Calculated properties

Compound  Space group  System  Functional  Remark  Result  measured
PbCaTi2O6  R3m  -2% biaxial strain in the (0001) plane  GGA-PBEsol  -  a-axis length 5.387 Å; lattice parameter c 13.86 Å; crystal density 6.278 g/cm^3; mean NN distance 1.983 Å; shortest O nearest-neighbour distance 1.856 Å; longest O–neighbour distance in the first coordination sphere 2.036 Å  -
MoSSe  P6₃mc  +1.5% (0001) biaxial strain  GFN1-xTB (tight binding)  doubtful: it relaxed to a cell whose proportions differ from the given one's by over 8%  strain energy 4.439 meV per atom; average in-plane stress (tensile positive) 2.443 GPa  -
B1 InP  -  -  PET-MAD-S 1.6 (machine-learned potential)  -  vL (polycrystal) 4.979 km/s; S-wave velocity of the polycrystalline material 2.922 km/s; elastic Debye temperature θD 351.2 K  InP (F-43m): longitudinal speed of sound = 4.99 km/s, transverse speed of sound = 3.1 km/s; InP (zincblende, F-43m): Debye temperature = 321 K (300 K)
potassium bismuth lead oxide KBiPb₂O₆  I4̄2m  -  GGA-PBEsol  -  formation energy -1.07 eV atom⁻¹  -
As  Pm-3m  -  r2SCAN meta-GGA  -  cell volume per atom 19.8 Å³/atom  As (R-3m): volume = 21.52 Å³/atom (299 K, diffraction)
GaAl2N3  P3m1  -  GW (G0W0@PBEsol)  -  calculated band gap 4.37 eV  GaAl2N3 (alloy, P63mc): band gap = 4.87 eV (film, optical transmittance and reflectance)
gallium aluminum arsenide GaAl₅As₆  Pmm2  (001) plane strained biaxially by +3%, remaining dimensions unchanged  GGA-PBE  -  CBM effective mass 0.07 mₑ  -
SiGe  Pmna  -2% (001) biaxial strain  GFN1-xTB (tight binding)  -  strain energy 7.371 meV per atom; average in-plane stress (tensile positive) -2.619 GPa  -
Pt5HgP  P4/mmm  +3.6% biaxial strain in the (001) plane  WC  -  electronic density of states near the Fermi level (within about 0.2 eV) 0.657 states/eV per atom  -
vanadium molybdenum nitride VMoN₂  P6̄m2  -  GGA-PBE  -  cell volume per atom 9.4 Å³/atom  -
PbSnSSe  Amm2  under uniaxial strain of -2% in the [100] direction  GLLB-SC  doubtful  reciprocal of the direction-averaged inverse hole effective mass 0.182 mₑ  -
CdBe2N2  P-3m1  -  rSCAN  -  CBM effective mass 0.23 mₑ  -
cubic CaTiO₃  Pm3̄m  pressure: 8 GPa  GGA-PBEsol  -  cell volume per atom 10.9 Å³/atom  CaTiO3 (Pnma) at ambient pressure: volume = 11.18 Å³/atom (diffraction)
zinc indium oxide ZnIn₂O₄  Pnma  under uniaxial strain of +2.4% in the [100] direction  GGA-PBEsol  -  CBM effective mass 0.22 mₑ  -
CdSc₂Si₂O₈  P3̄c1  -  PW91  doubtful: it includes the strain energy of another functional's geometry  formation energy -2.75 eV atom⁻¹  -
Y-Fe-Ga compound YFe₆Ga₆  Immm  -  GGA-PBE  -  formation energy -0.32 eV atom⁻¹  -
LiSbOS  R3m  -  HSE06@PBE  -  calculated band gap 2.20 eV  -
BaSrMnWO6  F-43m  at 8 GPa  PBEsol+U  -  magnetic moment per atom 0.48 μB per atom  -
MnNiC₂O₆  R3̄  -  r2SCAN+rVV10  doubtful  CBM effective mass 4.34 mₑ  -
cadmium zinc selenide CdZnSe₂  Cm  -0.8% (001) biaxial strain  PET-OMat-S (machine-learned potential)  -  cell volume per atom 26.4 Å³/atom  -
Al2NP  Ima2  -  MACE-MPA-0 (machine-learned potential)  -  cell volume per atom 15.0 Å³/atom  -
yttrium nickel phosphide YNi₂P₂  I4/mmm  -  r2SCAN meta-GGA  -  lowest zone-centre optic mode frequency (negative when imaginary) 135.5 1/cm  -
AgPO₃  R3m  -  GGA-PBE  doubtful: the cell is unstable against strain in DFT  elastic stiffness constant C11 10.82 GPa; elastic stiffness constant C12 26.67 GPa; elastic stiffness constant C13 0.21 GPa; elastic stiffness constant C33 18.68 GPa; elastic stiffness constant C44 -12.92 GPa  -
indium gallium phosphide InGaP₂  P3m1  -  CHGNet 0.3.0+D3(BJ) (machine-learned potential)  -  lowest zone-centre optic mode frequency (negative when imaginary) 26.48 1/cm  -
titanium zirconium sulfide TiZrS₄  P3m1  under uniaxial strain of -1.5% in the [112̄0] direction  PBE+D3(BJ)  -  strain energy 2.080 meV per atom; stress along the uniaxial loading direction (positive for tension) -2.075 GPa  -
LaIr₃GeSi  P6/mmm  -3% (0001) biaxial strain  GGA-PBEsol  -  perpendicular strain ε⊥ along the (0001) normal 2.171 %  -
thorium oxide ThO₂  Fm3̄m  +2% (001) biaxial strain  r2SCAN+D3(BJ)-ATM  without LO-TO splitting  highest-frequency Γ mode without LO–TO splitting 464 1/cm  ThO2 (Fm-3m): highest zone-centre phonon = 466 cm⁻¹ (by Raman spectroscopy, on a single crystal)
indium aluminum oxide InAlO₃  R3̄c  -  r2SCAN meta-GGA  -  reciprocal of the direction-averaged inverse hole effective mass 6.055 mₑ  -
TlBPAs  R3m  -  GGA-PBE  -  N(EF) 0.145 states/eV per atom  -
ZrSSe  -  two-dimensional (2D) nanosheet  GGA-PBEsol  doubtful  E_vac − E_VBM 5.75 eV  -
hafnium zirconium nitride HfZr₅N₆  P6̄m2  -  SCAN  -  electronic density of states near the Fermi level (within about 0.4 eV) 0.257 states/eV per atom  -
NbSSe  P-3m1  -  PET-OMat-S (machine-learned potential)  doubtful: it includes the strain energy of another functional's geometry  formation energy -0.90 eV atom⁻¹  -